{"formula": "trirutile zinc tantalate", "xc": "MACE-MPA-0 (machine-learned potential)", "mean atomic volume [Å³/atom]": 11.9, "expt.": "ZnTa2O6 (Pbcn): volume 11.32 Å³/atom (diffraction)"}
{"formula": "Ta2WPt", "sg": "Ama2", "xc": "BEEF-vdW", "mean atomic volume [Å³/atom]": 17.1}
{"formula": "MgNiSi", "sg": "P4/nmm", "xc": "PET-OMat-S (machine-learned potential)", "mean atomic volume [Å³/atom]": 15.2}
{"formula": "CuAg5Al9", "sg": "C2", "xc": "PET-OMAD-S (machine-learned potential)", "mean atomic volume [Å³/atom]": 15.8}